Simulation summary

When CuBS2 (space group #36) is calculated with HSE06, the calculated band gap Eg is 1.02 eV. In the lab, CuBS2 (I-42d) shows a band gap of 3.61 eV (powder, UV-Vis diffuse reflectance). We ran r²SCAN on Fe14La2B (space group #136) and found that its ρ is 7.43 g/cm³, its decomposition energy (negative if stable) is 39 meV per atom, its cohesive energy Ec is 4.67 eV/atom and its total density of states (TDOS) at EF is 0.45 per eV per atom. In experiments on Fe14La2B (P42/mnm), the density is 7.4 g/cm³. When the Sn2Hf3N2 (0001) surface (space group #166) is calculated with r²SCAN, the workfunction is 4.97 eV. We ran r2SCAN+rVV10 on Be3Cd2Se4S (space group #1) and found that its average volume per atom is 20.3 Å3/atom. We ran r2SCAN+rVV10 on Ta3LaSe6 (space group #193) (elements: metals) and found that its lowest E_f (antisite pair) is 5.03 eV. We ran HSE06 on Hf2Ba3O7 (space group #139) and found that its calculated band gap Eg is 5.19 eV. We ran r²SCAN on AlIr3Fe4 (space group #11) and found that its magnetization M is 1.76 μ_B/atom. When UYO4 (space group #166) is calculated with HSE06, the calculated band gap Eg is 2.71 eV. When half-Heusler lithium magnesium nitride is calculated with HSE06, the E_f is -0.67 eV/atom. We ran r²SCAN on the NbCsTeO6 (001) surface (space group #46) and found that its surface energy γ is 0.93 J/m2. When orthorhombic-I zirconium dioxide is calculated with HSE06, the calculated band gap Eg is 5.38 eV. In the lab, ZrO2 (phase not stated) shows a band gap of 5.8 eV (indirect). When La3Sb2Se3 (space group #129) is calculated with PBEsol, the bulk modulus B0 is 66 GPa. We ran r²SCAN on Nb2TlO5 (space group #62) and found that its calculated band gap Eg is 0.40 eV. When ThMgN2 (space group #166) is calculated with r2SCAN+rVV10, the ρ is 8.05 g/cm³, the decomposition energy (negative if stable) is 144 meV per atom and the cohesive energy Ec is 5.82 eV/atom. We ran r2SCAN+rVV10 on Mo11CrIn3KS12 (space group #1) and found that its average volume per atom is 20.0 Å3/atom. When IrAgO3 (space group #201) is calculated with r²SCAN, the bulk modulus B0 is 85 GPa. We ran r²SCAN on Mo2Ag6O9 (space group #166) and found that its shear modulus is 9 GPa and its elastic modulus is 27 GPa. When Hf5Si3N (space group P63/mcm) is calculated with PBEsol, the bulk modulus B0 is 175 GPa. We ran r²SCAN on BiInOs2Hf3 (space group #139) and found that its average volume per atom is 20.6 Å3/atom. We ran r2SCAN+rVV10 on Th2CsAs2P (space group #186) and found that its average volume per atom is 32.0 Å3/atom. We ran r2SCAN+U on Al3MoO6 (space group P21/m) and found that its ρ is 4.37 g/cm³ and its decomposition energy (negative if stable) is 37 meV per atom. When CsSrMnCrN4 (space group P21/m) is calculated with r²SCAN, the maximum magnetic moment on an individual atom is 1.48 Bohr magnetons, the saturation magnetization is 0.00 T and the energy of the lowest non-ferromagnetic order relative to the ferromagnetic state is -81 meV per magnetic atom. We ran r²SCAN on PdScLa (space group #38) and found that its bulk modulus B0 is 62 GPa. When Mn4Y3CaSrK3O16 (space group #11) is calculated with r²SCAN, the E_f is -2.69 eV/atom.